{"compound": "magnesium hafnium nitride Mg2HfN2", "space_group": "No. 186", "method": "r2SCAN+rVV10", "shear modulus [GPa]": 70, "Young's modulus [GPa]": 176}
{"compound": "stannite Cu2ZnGeSe4", "space_group": "No. 121", "method": "HSE06 hybrid DFT", "calculated least direct gap [eV]": 0.88, "calculated band gap with spin-orbit coupling [eV]": 0.80, "density [g/cm³]": 5.45, "energy above competing phases [meV/atom]": 7, "expt.": "density 5.52 g/cm³ (stannite, X-ray); Cu2ZnGeSe4 (phase not stated): band gap 1.6 eV (direct); Cu2ZnGeSe4 (I-4): band gap 1.38 eV (powder, diffuse reflectance)"}
{"compound": "cesium chromium telluride Cs2CrTe2", "space_group": "No. 72", "method": "r2SCAN meta-GGA", "density [g/cm³]": 4.30, "energy above competing phases [meV/atom]": -8, "cohesive energy [eV/atom]": 2.81}
{"compound": "Tl3AsS3", "space_group": "No. 198", "method": "r2SCAN+rVV10", "formation energy [eV per atom]": -0.39}